DFT results

Crystal & Space group & System & Theory & Calculated band gap [eV] & lab value \\
\hline
InAlO₃ & R3, #146 & - & HSE06@PBE & 4.05 & - \\
ordered Ge₀.₃₇₅Si₀.₆₂₅ & P3m1, #156 & biaxial ε_∥ = -0.5%, (0001) plane & PBEsol & 0.27 & - \\
Hg₂Zn₂S₃Se & P3m1, #156 & - & LAK & 0.75 & - \\
ordered W₀.₅Mo₀.₅Se₂ & Pmmn, #59 & - & PBE & 0.81 & W0.5Mo0.5Se2 (monolayer, P63/mmc): optical gap = 1.65 eV (monolayer, 12 K, photoluminescence) \\
K2SeBr6 & Fm-3m & at 2 GPa & HSE06@PBE & 2.20 & - \\
AlNbO4 & Cmmm & +1.6% biaxial strain in the (010) plane & GW (G₀W₀@PBE) & 2.89 & - \\
ordered Si₀.₅Ge₀.₅ & Ama2, #40 & - & HSE06 & 1.03 & Si0.5Ge0.5 (alloy, amorphous): optical gap = 1.43 eV (film, hydrogenated a-Si,Ge:H, about 50 at.% Ge, magnetron sputtered, Tauc plot) \\
BSb & P63mc & - & PBE & 0.84 & - \\